With revPBE+D3(BJ), we obtain for carbon dioxide (CO2) (I-42d, #122) a volume per atom of 7.8 Å^3/atom. As measured, CO2 (Pa-3) has a volume of 14.82 Å³/atom (150 K, diffraction).
Calculations on gallium antimonide (GaSb) with r²SCAN yield a volume per atom of 28.9 Å^3/atom.
Calculations on HfZrSe4 (I-4m2, #119) (under 4.5 GPa pressure) with PBEsol yield an a of 5.203 Å, a c of 10.19 Å, a calculated density of 7.048 g/cm^3, a nearest-neighbor distance averaged over all atoms of 2.603 Å, a shortest Hf–neighbor distance in the first coordination shell of 2.603 Å and a longest Hf bond length in the first coordination shell of 2.603 Å.
Calculations on cubic perovskite BaNbO3 (Pm-3m) (at 6 GPa) with PET-OMat-S (machine-learned potential) yield a volume per atom of 13.8 Å^3/atom. When BaNbO3 (Pm-3m) at ambient pressure is measured, the volume is 13.18 Å³/atom (diffraction).
With PBEsol, we obtain for Bi4AsO4Br (C2/m) (at 1 GPa) a calculated E_gap of 0.00 eV.
Calculations on TiSi2C3 (P3m1) with r²SCAN yield a hole effective mass (harmonic mean over directions) of 0.553 m_0.
With r²SCAN, we obtain for ZrSSe (P63mc, #186) a calculated E_gap of 0.00 eV. In experiments on ZrSSe (alloy, P-3m1), the band gap is 1.32 eV (optical absorption).
With PBEsol+U, we obtain for NdMn2Si2 (I4/mmm) (+2.25% uniaxial strain along [110], other dimensions held) a magnetic moment of 1.30 μB per atom. When unstrained NdMn2Si2 (ThCr2Si2 type, I4/mmm) is measured, the saturation moment per atom is 1.03 μB (powder, 4.2 K, at 20 kOe, Faraday method).
Calculations on a freestanding sheet of platinum disulfide (PtS2) (constrained to the PtSe2 lattice) with PBEsol yield an E_vac − E_VBM of 6.22 eV.
Calculations on Mg5Hg3S4Se4 (R3m, #160) (constrained to the Cd5Hg3S4Se4 lattice) with PBE yield a nearest-neighbor distance averaged over all atoms of 2.611 Å and an avg. NN distance at the Mg site (4 neighbors) of 2.612 Å.
With PBE, we obtain for ZrO2 (P42/nmc) a ΔEf of -3.42 eV atom⁻¹. When ZrO2 (baddeleyite, P21/c) is measured, the formation enthalpy is -1100.6 kJ/mol (298 K).
Calculations on HfZrGe2O8 (Pm, #6) with RPBE yield a hole effective mass (harmonic mean over directions) of 2.961 m_0.
With rev-vdW-DF2, we obtain for PbVCSn (P3m1, #156) an electronic DOS in a window of about ±0.4 eV centered on the Fermi energy of 0.648 states/eV per atom.
Calculations on CoNiSi4 (R-3m, #166) with r²SCAN yield an electronic DOS in a window of about ±0.2 eV centered on the Fermi energy of 0.168 states/eV per atom.
With r2SCAN+D3(BJ), we obtain for WHfS4 (P-3m1, #164) (constrained to the WMoS4 lattice) a calculated E_gap of 0.00 eV.
With LDA, we obtain for InGaSe2Te (R3m, #160) (under 2 GPa pressure) an electronic DOS in a window of about ±0.2 eV centered on the Fermi energy of 0.273 states/eV per atom.
Calculations on BaAg2SnSe4 (I222, #23) (+1.5% uniaxial deformation along [001]) with MACE-MPA-0+D3(BJ) (machine-learned potential) yield an energy difference ΔE with respect to the unstrained lattice of 0.584 meV/atom and a uniaxial tensile stress (negative in compression) of 0.462 GPa.
With r²SCAN, we obtain for BaSr3V4O12 (P4/mmm, #123) a magnetic moment of 0.00 μB per atom.
With PBE, we obtain for HfTaNb2N4 (C2/m, #12) (+2% uniaxial deformation along [100]) a longest N bond length in the first coordination shell of 2.382 Å and a strain averaged over the two transverse directions of -0.669 %.
Calculations on HfPtS4 (P2/m, #10) with vdW-DF-C09 (remark: without LO-TO splitting) yield a maximum zone-center phonon frequency (no LO-TO splitting) of 351 cm⁻¹.
Calculations on cubic aluminum nitride (F-43m, #216) (+1.5% biaxial strain parallel to (111)) with MEAM (force field) yield a volume per atom of 10.6 Å^3/atom. Experiment gives unstrained AlN (P63mc) a volume of 10.43 Å³/atom (diffraction).
Calculations on MgZnO2 (R-3m, #166) (+1.5% uniaxial deformation along [0001]) with PBE0@PBE yield a calculated E_gap of 4.76 eV. Experiment gives Mg0.5Zn0.5O (alloy) a band gap of 4.5 eV (film).
With PBE0, we obtain for orthorhombic cesium lead bromide (+2.4% biaxial strain parallel to (001)) a calculated E_gap of 4.31 eV.
With LDA, we obtain for Ge5SiN8 (I-4, #82) (-2.4% biaxial strain parallel to (001)) an electron band mass of 0.29 m_0.
With GFN1-xTB (tight binding), we obtain for InGaAlP3 (P3m1, #156) (remark: without LO-TO splitting) a maximum zone-center phonon frequency (no LO-TO splitting) of 388 cm⁻¹.
With rev-vdW-DF2, we obtain for CrSSe (P3m1, #156) (-0.5% biaxial strain parallel to (0001)) an electronic DOS in a window of about ±0.4 eV centered on the Fermi energy of 0.606 states/eV per atom, a spin polarisation in the vicinity of the Fermi level of 75.04 %, a largest local magnetic moment (spin contribution) of 2.403 μB, an energy difference ΔE with respect to the unstrained lattice of 0.382 meV/atom and an average of the two in-plane principal stresses (tension taken as positive) of -0.685 GPa.
With r²SCAN, we obtain for Al2AsSb (P-4m2, #115) a ΔEf of -0.41 eV atom⁻¹.
With r²SCAN, we obtain for Mg2MoP2F (P-6m2, #187) (remark: doubtful: it includes the strain energy of another functional's geometry) a ΔEf of -1.10 eV atom⁻¹.
With PBEsol, we obtain for Pb2HfZrO6 (P4mm, #99) (-1% biaxial strain parallel to (100)) a volume per atom of 14.1 Å^3/atom.
With HSE06@PBE, we obtain for Sr3P4 (Fdd2, #43) a calculated Eg^dir of 1.700 eV.
With PBE, we obtain for PtTi (Pm-3m) (on the lattice of NiTi) an electronic DOS in a window of about ±0.2 eV centered on the Fermi energy of 1.249 states/eV per atom and a mean magnitude of the group velocity on the Fermi surface of 4.452 10⁵ m/s.
Calculations on NaBaZrBiO6 (F-43m) with HSE06@PBE yield a calculated Eg^dir of 2.889 eV.